Calculated properties

zinc metastannate in Amm2, No. 38, with the lattice vectors of ZnGeO3
functional: HSE
theoretical energy band gap: 2.23 eV
experiment: ZnSnO3 (phase not stated): band gap = 3.5 eV (1e+20 carriers per cm³)

In4Ga2P3Sb3 in Pmm2, No. 25
functional: HSE
theoretical energy band gap: 0.40 eV

GaSe in Cm
functional: GW (G0W0@PBEsol)
theoretical energy band gap: 1.34 eV
experiment: GaSe (P-6m2): band gap = 2.0 eV (300 K)

corundum-type In2O3 in R-3c, +1.5% biaxial strain in the (11-20) plane
functional: LDA
theoretical energy band gap: 1.00 eV
experiment: unstrained In2O3 (corundum (α), R-3c): optical gap = 3.7 eV

CuPt in Pmma, No. 51
functional: HISS
theoretical energy band gap: 0.00 eV

1T-zirconium disulfide in P-3m1, No. 164
functional: GW (G0W0@HSE06)
theoretical energy band gap: 1.94 eV
experiment: band gap = 1.7 eV (1T)

CaLaPdZn in F-43m, No. 216, with the lattice vectors of CaLaPdAu
functional: WC
theoretical energy band gap: 0.00 eV

TiSnSeTe3 in P3m1, No. 156
functional: HSE
theoretical energy band gap: 0.00 eV

Li2TlPO4 in I-42m, No. 121, -1.5% strain applied along the [100] axis
functional: DSH
theoretical energy band gap: 5.68 eV

zinc blende beryllium sulfide, biaxially strained by -2% in the (110) plane
functional: DSH
theoretical energy band gap: 4.35 eV
experiment: unstrained BeS (F-43m): band gap = 5.5 eV

Ni2SnSb in P-6m2, No. 187, biaxially strained by +1.2% in the (0001) plane
functional: HSE
theoretical energy band gap: 0.00 eV

LaSi2NbO8 in I-4m2, No. 119
functional: HSE
theoretical energy band gap: 3.79 eV

Ti2PdNi3Al2 in P-4m2, No. 115
functional: HSEsol+SOC
theoretical energy band gap: 0.00 eV

CsLuInF7 in Amm2
functional: TPSS
theoretical energy band gap: 4.88 eV

WMoSe4 in Cm, No. 8, at 2 gigapascals
functional: HSE06+D3
theoretical energy band gap: 1.32 eV
experiment: Mo0.5W0.5Se2 (monolayer, P63/mmc): optical gap = 1.57 eV (monolayer, 300 K, photoluminescence)

SrMg2S3 in P-3m1, on the lattice of CaMg2S3
functional: HSE
theoretical energy band gap: 3.31 eV

ZrN2O6F2 in P-3m1, No. 164
functional: r2SCAN+D3(BJ)
theoretical energy band gap: 3.08 eV

MoGaO3 in P21/m, No. 11
functional: HSE
remark: not the ground state
theoretical energy band gap: 1.79 eV

GeSi2 in P-3m1, No. 164
functional: r2SCANh
theoretical energy band gap: 1.18 eV

In2Ga2TeSeS2 in Cm, No. 8
functional: SCAN
theoretical energy band gap: 0.94 eV

MgCdGe2Bi2As2 in C2, No. 5
functional: HSE
theoretical energy band gap: 0.00 eV

Ag2InBiCl6 in R3, No. 146
functional: DD-RSH-CAM
theoretical energy band gap: 4.52 eV

MgRu2B2 in P4/mbm, No. 127
functional: HSE
theoretical energy band gap: 0.00 eV

Ti2Rh3Au in P2/m, No. 10
functional: r²SCAN
theoretical energy band gap: 0.00 eV